intermetallic TiNbBi$_2$ [P4mm, no. 99] | r2SCAN+D4 | density: 9.37 g/cm³ | energy above competing phases: -7 meV/atom | states at Fermi level: 0.35 per eV per atom
Ge1 Sn1 Te2 [R3m, no. 160], temperature: 600, bands: hse06, carriers: electrons, doping: 19 | phonons at Γ and the response to a field (r2SCAN+rVV10) | static permittivity, as AMSET was given it: 157.6 | polar phonon's effective energy: 17 meV
hexagonal WSi$_2$ | r2SCAN, at 300 K with vibrations | volume at 300 K with vibrations by r2SCAN: 13.45 Å³ per atom; vs experiment: WSi2 (I4/mmm): volume 13.48 Å³/atom (diffraction)
Ge1 O16 Si7 [P3$_1$21, no. 152] | DFT (r2SCAN) | density: 2.86 g/cm³ | energy above competing phases: 13 meV/atom | cohesive energy: 6.28 eV/atom
Ba2Mg3CdAs4 [C222], carriers: both | hybrid DFT (HSE06) | electron mass in HSE06, in the lightest direction: 0.32 mₑ | electron mass in HSE06, in the heaviest direction: 1.34 mₑ | assured density-of-states mass of the electrons in HSE06: 0.65 mₑ | complexity factor of the electrons in HSE06: 1.9 | assured complexity factor of the electrons in HSE06: 1.9 | least vertical distance from the electrons' band to the next, near its edge, in HSE06: 0.03 eV
Cl6 Ge3 Te2 [P$\bar{3}$, no. 147], wavelength: 555, thickness: 200 | r2SCAN+rVV10, for the best-conducting or the mean polarisation | energy of the lowest plasmon for the best-conducting or the mean polarisation: 1.20 eV
KSc2InS4 [P2/m] | DFT (r2SCAN) | net magnetic moment: 0.00 μB/atom
HfZrCu [I4mm], (110) surface | DFT (r2SCAN) | work function: 3.90 eV
Na2N [Fmm2] | rev-vdW-DF2 | net magnetic moment: 0.00 μB/atom
magnesium tungsten carbide (MgWC$_2$) [R$\bar{3}$m, no. 166] | DFT (r2SCAN) | density: 8.89 g/cm³ | cohesive energy: 5.99 eV/atom | states at Fermi level: 0.187 per eV per atom
AlCr12Rh7O48 [R3] | r2SCAN+U | volume: 14.5 Å³/atom
beta-ThSi$_2$ | DFT (r2SCAN) | density: 7.81 g/cm³ | cohesive energy: 5.71 eV/atom | states at Fermi level: 0.428 per eV per atom; vs experiment: density 7.828 g/cm³ (hexagonal, X-ray)
indium telluride (InTe) [Pnnm, no. 58], carriers: holes | a thermal average over PBEsol's bands (fitted to HSE06's, with spin-orbit coupling) | holes' conductivity mass on HSE06's bands: 0.463 mₑ
molybdenum oxide (MoO) [P4$_2$/mmc, no. 131] | r2SCAN+U | shear modulus: 28 GPa | Young's modulus: 79 GPa
As1 Sc4 Se3 [R$\bar{3}$m, no. 166] | DFT (r2SCAN) | formation energy: -1.78 eV/atom
gallium aluminum nitride (GaAlN$_2$) [Pna2$_1$, no. 33] | r2SCAN+rVV10 | formation energy: -1.19 eV/atom
nickel platinum oxide (NiPt$_2$O$_6$) [C2/c, no. 15] | r2SCAN+U | bulk modulus: 106 GPa
Ag2 Ba1 Li1 Mg2 Sb4 Y1 [P2$_1$/m, no. 11] | DFT (r2SCAN) | formation energy: -0.74 eV/atom
CeCmO$_4$ [P2$_1$/m, no. 11] | DFT (r2SCAN) | formation energy: -3.23 eV/atom
KSr3Ta4O12 [P4/mmm], (112) surface | DFT (r2SCAN) | work function: 2.94 eV
scandium platinum silicide (ScPtSi) [Pnma, no. 62] | DFT (r2SCAN) | formation energy: -1.27 eV/atom
ZnIn2S4 [I-4] | hybrid DFT (HSE06) | formation energy: -0.77 eV/atom
La2MgNS2 [P-3m1] | r2SCAN+rVV10 | computed band gap: 0.00 eV
Al2 O8 P2 S6 W3 [P321, no. 150] | r2SCAN+rVV10 | volume: 16.2 Å³/atom